First-principles data

r²SCAN predicts that the (11-20) surface of MgCdZn3S5 (space group R3m) (5.8 Å film) has a conduction band minimum below the vacuum level of 3.2 eV.
PBEsol gives the (110) face of ZrPtGe (space group F-43m, No. 216) (thickness t = 4.3 Å) an E<sub>vac</sub> − E<sub>VBM</sub> of 4.1 eV.
LDA gives the (110) face of Al<sub>2</sub>MnCu (space group P4/mmm, No. 123) (thickness t = 4.0 Å) a work function φ of 4.6 eV.
SevenNet-0+D3(BJ) (machine-learned potential) predicts that a 2D sheet of BiTeCl (space group P6<sub>3</sub>mc, No. 186) (1-layer-thick film) has a cleavage energy E<sub>cl</sub> of 0.2 J m⁻².
AM05 gives the (100) face of InScO<sub>3</sub> (space group C2/m, No. 12) (thickness t = 11.5 Å) an E<sub>vac</sub> − E<sub>VBM</sub> of 6.1 eV.
PBE0@PBE gives the (110) surface of zinc-blende GaP (space group F-43m) (9.6 Å film) an E<sub>vac</sub> − E<sub>VBM</sub> of 6.1 eV. In the lab, it shows an ionisation energy of 6.01 eV ((110) face).
SevenNet-l3i5+D3(BJ) (machine-learned potential) gives a 2D sheet of Bi<sub>2</sub>Te<sub>2</sub>Se (space group R-3m, No. 166) (2-layer) a cleavage energy E<sub>cl</sub> of 0.4 J m⁻².
PBE predicts that the (100) surface of LaAlO3 (space group I4/mcm) (5.4 Å film) has an average nearest-neighbor distance ⟨d<sub>NN</sub>⟩ of 1.961 Å, a film thickness (nucleus to nucleus) of 4.630 Å and a shortest interatomic contact of 1.819 Å.
CHGNet 0.3.0 (machine-learned potential) predicts that NbPS (space group Immm, No. 71) has an average volume per atom of 17 Å³ per atom. Measurements on it find a volume of 16.08 Å³/atom (diffraction).
HSE06 predicts that neutral As on the Ga site (site 2 of 6) in Ga<sub>6</sub>P<sub>5</sub>As (space group P3m1, No. 156) (36 atoms/cell) has a calculated largest spacing between adjacent energy levels near the Fermi level of 0.807 eV and a calculated energy gap between occupied and unoccupied states of 0.807 eV.
vdW-DF-C09 predicts that a neutral vacant C site in Ti<sub>2</sub>C (space group Fd-3m, No. 227) (24-atom host supercell, C-rich regime) (remark: doubtful: it includes the strain energy of another functional's geometry) has a ΔE<sub>f</sub> of 3.3 eV.
PBEsol predicts that the (010) face of TaWN<sub>2</sub> (space group Cm, No. 8) (thickness t = 7.6 Å) has a surface energy per unit area of 1.6 J m⁻².